[GGA-PBEsol] hcp Ir, at 15 GPa (remark: without LO-TO splitting): highest Γ-point phonon frequency = 233 cm-1
[PBE+D3(BJ)] Bi2Te3 (#166), +1.6% biaxial strain in the (0001) plane (remark: without LO-TO splitting): highest Γ-point phonon frequency = 136 cm-1; vs measured: unstrained Bi2Te3 (rhombohedral, R-3m): highest zone-centre phonon 133 cm⁻¹ (300 K, Raman)
[GGA-PBEsol] rock-salt HfC (Fm-3m), +2% biaxial strain in the (001) plane, other dimensions held (remark: without LO-TO splitting): highest Γ-point phonon frequency = 453 cm-1
[PET-MAD-S 1.6 (machine-learned potential)] Nb2CN (#166), +1.6% uniaxial strain along [0001], other dimensions held (remark: without LO-TO splitting): highest Γ-point phonon frequency = 598 cm-1